AgAlS₂ [R3̄m, #166] was studied in DFT-r2SCAN, where its average volume per atom equals 19.7 Å³ per atom. Measurements on AgAlS2 (P3m1) find a volume of 18.14 Å³/atom (diffraction).